First-principles data

GaAl3As4 (P-43m) / r²SCAN / wavenumber shift per unit pressure of the highest-lying mode: 5.2 cm-1/GPa / mode Grüneisen parameter of the highest-frequency phonon: 1.03 / lowest Grüneisen parameter among modes from 50 cm-1 upward: -1.2 / K0: 75 GPa
antiperovskite Y3InC / r²SCAN / wavenumber shift per unit pressure of the highest-lying mode: 3.6 cm-1/GPa / mode Grüneisen parameter of the highest-frequency phonon: 0.90 / lowest Grüneisen parameter among modes from 50 cm-1 upward: 0.0 / K0: 83 GPa
BaPd2As2 (P4/mmm) / r²SCAN / wavenumber shift per unit pressure of the highest-lying mode: 3.9 cm-1/GPa / mode Grüneisen parameter of the highest-frequency phonon: 1.06 / K0: 59 GPa
BaYCuTe3 (No. 63) / r2SCAN+rVV10 / wavenumber shift per unit pressure of the highest-lying mode: 5.4 cm-1/GPa / mode Grüneisen parameter of the highest-frequency phonon: 1.26 / lowest Grüneisen parameter among modes from 50 cm-1 upward: 0.5 / K0: 42 GPa
MgSb2O6 (P42/mnm) / r²SCAN / wavenumber shift per unit pressure of the highest-lying mode: 6.2 cm-1/GPa / mode Grüneisen parameter of the highest-frequency phonon: 1.44 / lowest Grüneisen parameter among modes from 50 cm-1 upward: -4.4 / K0: 185 GPa
pyrochlore Lu2V2O7 / r2SCAN+U / wavenumber shift per unit pressure of the highest-lying mode: 4.8 cm-1/GPa / mode Grüneisen parameter of the highest-frequency phonon: 1.36 / lowest Grüneisen parameter among modes from 50 cm-1 upward: -0.05 / K0: 219 GPa
Nb4B3C2 (Cmcm) / r²SCAN / wavenumber shift per unit pressure of the highest-lying mode: 4.0 cm-1/GPa / mode Grüneisen parameter of the highest-frequency phonon: 1.52 / lowest Grüneisen parameter among modes from 50 cm-1 upward: 0.9 / K0: 293 GPa
Ni2SiO4 (Pnma) / r2SCAN+U / wavenumber shift per unit pressure of the highest-lying mode: 4.9 cm-1/GPa / mode Grüneisen parameter of the highest-frequency phonon: 0.81 / lowest Grüneisen parameter among modes from 50 cm-1 upward: 0.2 / K0: 160 GPa; vs experiment: bulk modulus 165 GPa (olivine, 300 K, Brillouin spectroscopy)
InP4N7 (Pmn21) / r²SCAN / wavenumber shift per unit pressure of the highest-lying mode: 1.7 cm-1/GPa / mode Grüneisen parameter of the highest-frequency phonon: 0.15 / lowest Grüneisen parameter among modes from 50 cm-1 upward: -0.06 / K0: 118 GPa
Lu2Si2O7 (C2/m) / r²SCAN / wavenumber shift per unit pressure of the highest-lying mode: 5.0 cm-1/GPa / mode Grüneisen parameter of the highest-frequency phonon: 0.71 / lowest Grüneisen parameter among modes from 50 cm-1 upward: -2.0 / K0: 157 GPa
RhSbS (No. 198) / r²SCAN / wavenumber shift per unit pressure of the highest-lying mode: 3.1 cm-1/GPa / mode Grüneisen parameter of the highest-frequency phonon: 1.16 / lowest Grüneisen parameter among modes from 50 cm-1 upward: 0.7 / K0: 131 GPa
VS (No. 63) / r²SCAN / wavenumber shift per unit pressure of the highest-lying mode: 5.2 cm-1/GPa / mode Grüneisen parameter of the highest-frequency phonon: 1.41 / lowest Grüneisen parameter among modes from 50 cm-1 upward: 1.27 / K0: 96 GPa
brownmillerite Sr2MnAlO5 / r2SCAN+U / wavenumber shift per unit pressure of the highest-lying mode: 5.1 cm-1/GPa / mode Grüneisen parameter of the highest-frequency phonon: 0.82 / lowest Grüneisen parameter among modes from 50 cm-1 upward: 0.3 / K0: 129 GPa
Nb7B4C4 (No. 71) / r²SCAN / wavenumber shift per unit pressure of the highest-lying mode: 4.5 cm-1/GPa / mode Grüneisen parameter of the highest-frequency phonon: 1.78 / lowest Grüneisen parameter among modes from 50 cm-1 upward: 0.8 / K0: 292 GPa
Ti6Ga2C (No. 123) / r²SCAN / wavenumber shift per unit pressure of the highest-lying mode: 7.1 cm-1/GPa / mode Grüneisen parameter of the highest-frequency phonon: 1.38 / lowest Grüneisen parameter among modes from 50 cm-1 upward: 0.9 / K0: 136 GPa
rock salt MgSe (No. 225) / r²SCAN / wavenumber shift per unit pressure of the highest-lying mode: 8.9 cm-1/GPa / mode Grüneisen parameter of the highest-frequency phonon: 3.23 / lowest Grüneisen parameter among modes from 50 cm-1 upward: 3.23 / K0: 66 GPa; vs experiment: bulk modulus 62.8 GPa (powder, energy-dispersive X-ray diffraction under pressure)
MgHfO3 (R3c) / r²SCAN / wavenumber shift per unit pressure of the highest-lying mode: 3.5 cm-1/GPa / mode Grüneisen parameter of the highest-frequency phonon: 0.79 / lowest Grüneisen parameter among modes from 50 cm-1 upward: 0.79 / K0: 171 GPa
MnPtF6 (No. 148) / r2SCAN+U / wavenumber shift per unit pressure of the highest-lying mode: 3.5 cm-1/GPa / mode Grüneisen parameter of the highest-frequency phonon: 0.16 / lowest Grüneisen parameter among modes from 50 cm-1 upward: -0.43 / K0: 26 GPa
Co20Al3B6 (Fm-3m) / r²SCAN / wavenumber shift per unit pressure of the highest-lying mode: 4.7 cm-1/GPa / mode Grüneisen parameter of the highest-frequency phonon: 1.78 / lowest Grüneisen parameter among modes from 50 cm-1 upward: 1.38 / K0: 220 GPa
KLi6IrO6 (No. 166) / r²SCAN / wavenumber shift per unit pressure of the highest-lying mode: 7.8 cm-1/GPa / mode Grüneisen parameter of the highest-frequency phonon: 1.17 / lowest Grüneisen parameter among modes from 50 cm-1 upward: -2.5 / K0: 101 GPa
K2LiVO4 (C2/m) / r²SCAN / wavenumber shift per unit pressure of the highest-lying mode: 5.7 cm-1/GPa / mode Grüneisen parameter of the highest-frequency phonon: 0.26 / K0: 40 GPa
Sn2O(CN2) (No. 56) / r²SCAN / wavenumber shift per unit pressure of the highest-lying mode: 3.5 cm-1/GPa / mode Grüneisen parameter of the highest-frequency phonon: 0.04 / lowest Grüneisen parameter among modes from 50 cm-1 upward: -0.16 / K0: 22 GPa
Be2PN3 (No. 36) / r²SCAN / wavenumber shift per unit pressure of the highest-lying mode: 4.2 cm-1/GPa / mode Grüneisen parameter of the highest-frequency phonon: 0.94 / lowest Grüneisen parameter among modes from 50 cm-1 upward: 0.1 / K0: 231 GPa
Hf5Si3 (No. 193) / r²SCAN / wavenumber shift per unit pressure of the highest-lying mode: 3.8 cm-1/GPa / mode Grüneisen parameter of the highest-frequency phonon: 1.47 / lowest Grüneisen parameter among modes from 50 cm-1 upward: 0.3 / K0: 147 GPa